First-principles data

r²SCAN predicts that tetragonal Ti2WSi2 (P4/mbm, no. 127) has a theoretical bandgap of 0.00 eV.
HSE06 gives orthorhombic sodium perchlorate a theoretical bandgap of 7.89 eV.
r²SCAN predicts that hexagonal LaRh6Ge3As (P-6m2, no. 187) has a plasma frequency ωp of 3.25 eV, a √⟨v_F²⟩ of 4.61 ×10⁵ m/s, a ρλ of 22.3 ×10⁻¹⁶ Ω m², a plasma frequency along the direction where it is lowest of 3.04 eV, a maximum plasma frequency of 3.62 eV and a resistivity × MFP along the best axis of 18.6 ×10⁻¹⁶ Ω m².
HSE06 gives triclinic AgCu2Cl6 (P-1, no. 2) a maximum absolute site-projected moment within Cu spheres of 0.66 μB, a maximum absolute site-projected moment within Ag spheres of 0.40 μB and a maximum absolute site-projected moment within Cl spheres of 0.19 μB.
r²SCAN gives triclinic molybdic anhydride (P-1, no. 2) a volume of 13.4 Å3/atom. Measurements on MoO3 (Pnma) find a volume of 12.69 Å³/atom (diffraction).
r2SCAN+rVV10 shifted to the HSE06 gap gives monoclinic Ba2SrSb2 (P21/c, no. 14) a long-wavelength index of refraction of 2.78, a high-frequency relative permittivity of 7.72, a refractive index n (λ = 589 nm) of 3.64, a long-wavelength Δn of 0.051, a birefringence Δn at 589 nm of 0.349 and an E_onset (direct absorption, α = 1/μm) of 1.85 eV.
r²SCAN predicts that rhombohedral GaZr2(PO4)3 (R-3c, no. 167) has a bulk modulus of 121 GPa.
r²SCAN gives LaSc4Au5 (P4/mmm) a Sc–Au nearest-neighbor distance of 2.86 Å and a La–Au nearest-neighbor distance of 3.30 Å.
r2SCAN+U predicts that orthorhombic Fe4O3F5 (Cmcm, no. 63) has a mh* (∥ c) of 5.3 m0 and a hole effective mass along the a axis of 23 m0.
r²SCAN gives monoclinic Sr3Ir2In3 (C2/m, no. 12) an absorption cross section per unit volume of a small sphere in water from 400 to 700 nm of 25 μm²/μm³ and an absorption cross section per unit volume of a small sphere in water from 700 to 1350 nm of 6.6 μm²/μm³.
r²SCAN gives orthorhombic CaLaGa4 (Immm, no. 71) a per-atom electron population of the occupied La(5d) states of 2.0, an occupied La 5d band centre relative to EF of -2.06 eV, a per-atom electron population of the occupied La(4f) states of 0.1, an occupied La 4f band centre relative to EF of -1.44 eV, a per-atom electron population of the occupied Ga(4s) states of 1.0 and an occupied Ga 4s band centre relative to EF of -6.74 eV.
r²SCAN gives Rb3(SeO4)2 (C2) a volume of 18.1 Å3/atom.
r2SCAN+rVV10 shifted to the HSE06 gap gives monoclinic C11H16O6 (P21, no. 4) an E_onset (direct absorption, α = 1/μm) of 6.15 eV, a theoretical absorption onset relative to the band gap of 0.33 eV, an E_onset (direct absorption, α = 10/μm) of 6.24 eV, a direct absorption coefficient at 589 nm of 0.00 per μm and an ideal solar cell efficiency for a 0.5 μm thick absorber with direct absorption only of 0.0 %.
r2SCAN+U predicts that HoCrO4 (I41/a) has a Cr–O nearest-neighbor distance of 1.71 Å and a Ho–O nearest-neighbor distance of 2.31 Å.
r²SCAN predicts that Fe2GaSi (P4/mmm) has a λ at the reflectance dip of 460 nm and a reflectance at the dip of 41 %.
HSE06 gives tetragonal ZnNiGeO4 (P4122, no. 91) a theoretical bandgap of 3.65 eV.